DFT results

CaTiB4C4 [P4/m], (001)-plane biaxial strain: -1% by vdW-DF -> DOS within ~0.2 eV of EF 0.137 states/eV per atom
ordered Mg0.5Zn0.5O [Cm] by HSE06@PBE -> calculated lowest direct bandgap 3.875 eV [observed: Mg0.5Zn0.5O (alloy, P63mc): band gap = 4.5 eV (film)]